First-principles data

crystal	symmetry	system	theory	remark	result	experimental value
silicon-II	-	-	DFT-PBE	-	mass per unit volume 3.040 g/cm³; mean nearest-neighbour (NN) spacing 2.504 Å; lattice parameter along the a axis 4.834 Å; cell length c 2.626 Å; average of the 6 shortest interatomic distances from the Si site 2.545 Å	Si (Fd-3m): density = 2.33 g/cm³ (bulk)
InCu₇O₄	C2/m	+3.6% biaxial strain in the (001) plane	DFT-PBE	doubtful	CBM effective mass 0.23 m_0	-
Zr3Ta3Ga4	Amm2	+1.6% biaxial strain in the (001) plane	DFT-PBE	-	longest Ga bond length in the first coordination shell 2.905 Å; out-of-plane strain normal to (001) -1.073 %	-
Zn₂Ta₂O₇	Fd3̄m	-	MACE-MPA-0 (machine-learned potential)	-	average volume per atom 12.5 Å^3/atom	-
SnSSe	R3m	-	SevenNet-0 (machine-learned potential)	-	average volume per atom 26.3 Å^3/atom	-
wurtzite cadmium sulfide	P6₃mc	-	r²SCAN+D3(BJ)	-	bulk modulus B_0 63 GPa	bulk modulus = 59 GPa (hexagonal, polycrystal, 293 K)
MgSc₂GeO₆	P2₁/c	at 5 GPa	DFT-HSE06	-	calculated lowest direct band-gap energy E_dir 6.454 eV	-
Au₄InP	F4̄3m	on the lattice of Au4InAs	DFT-PBEsol	doubtful	density of states N(E) averaged over approximately E_F ± 0.2 eV 0.391 states/eV per atom	-
C₇Si₅	P3m1	-	DFT-PBEsol	-	mass per unit volume 3.332 g/cm³; mean nearest-neighbour (NN) spacing 1.777 Å; lattice parameter along the a axis 2.603 Å; cell length c 19.07 Å; average of the 4 shortest interatomic distances from the C site 1.646 Å	-
GeSc₂Se₂Te₂	Pmm2	-	PET-OMAD-S (machine-learned potential)	-	average volume per atom 25.5 Å^3/atom	-
Cr₂Cl₅	C2/c	-	MACE-MPA-0 (machine-learned potential)	-	average volume per atom 23.5 Å^3/atom	-
ZrTi₃N₄	Pm3̄m	-	DFT-r2SCAN	-	formation energy from the elements -1.88 eV/atom	-
LiGaSSe	-	sheet	DFT-PBE	-	mean nearest-neighbour (NN) spacing 2.469 Å; thickness d from the bottommost to the topmost atom 5.686 Å; lattice parameter along the a axis 3.486 Å; average of the 4 shortest interatomic distances from the Li site 2.655 Å	-
γ-silicon nitride	Fd3̄m	-	DFT-PBEsol	-	average volume per atom 8.4 Å^3/atom	Si3N4 (P63/m): volume = 10.39 Å³/atom (200 K, diffraction)
Ca₂ZrTiO₆	Pmm2	-	DFT-PBE	-	mass per unit volume 3.788 g/cm³; mean nearest-neighbour (NN) spacing 2.003 Å; lattice parameter along the a axis 3.894 Å; b lattice parameter 7.743 Å; average of the 12 shortest interatomic distances from the Ca site 2.857 Å	-
La₂RuAlO₆	R3̄	-1% uniaxial strain along [0001]	DFT-r2SCAN	-	magnetization M 0.10 μB/atom	-
Ga₅AlN₆	P31m	+1.5% biaxial strain in the (0001) plane	GFN1-xTB (tight binding)	-	energy difference ΔE with respect to the unstrained lattice 3.793 meV/atom; mean in-plane normal stress in the tension-positive convention 3.047 GPa	-
TiNbO₄	I4̄m2	+3.38% shear strain between [100] and [001]	DFT-PBEsol	-	calculated bandgap 0.00 eV	-
CdHgSeTe	Pmm2	-	TPSS	doubtful: it includes the strain energy of another functional's geometry	relative total energy (I4̄m2 phase taken as zero) -5.68 meV/atom	-
CuBiS₂	P3m1	at 6 GPa	DFT-PBEsol	-	lattice parameter along the a axis 3.667 Å; cell length c 7.138 Å; mass per unit volume 6.726 g/cm³; mean nearest-neighbour (NN) spacing 2.320 Å	CuBiS2 (emplectite, Pnma) at ambient pressure: density = 6.429 g/cm³ (calculated from X-ray cell)
In3Ga3S2Se4	Cm	-	rev-vdW-DF2	-	directional harmonic mean hole mass ⟨1/m_h*⟩⁻¹ 0.196 m_0	-
K₃TaO₈	I4̄2m	-1.6% biaxial strain in the (001) plane	DFT-r2SCAN	-	calculated bandgap 3.79 eV	-
HfZrO₄ (HZO)	R3̄m	-	LDA (VWN)	-	calculated bandgap 3.29 eV	-
ZrHf₂NbN₄	Cmmm	-	DFT-PBEsol	-	average volume per atom 11.3 Å^3/atom	-